Computed values

Within DFT (PBEsol), Mn2GaAlPb2 (P4mm) (on the lattice of Mn2GaAlSn2) is found to have a net spin moment of 0.7 μ_B/atom.
Fe (I-43m, cubic) was studied in DFT (PBE) (remark: doubtful), where its net spin moment equals 2.5 μ_B/atom. As measured, Fe (bcc, Im-3m) has a saturation moment per atom of 2.2 μB.
HgMn3Te4 (P-3m1, trigonal) (AFM stacking of FM (10-10) layers) was studied in DFT (PBE), where its net spin moment equals 0.0 μ_B/atom.
CrMoN2 (R-3m) was studied in DFT (PBE) (remark: not the ground state), where its net spin moment equals 0.7 μ_B/atom.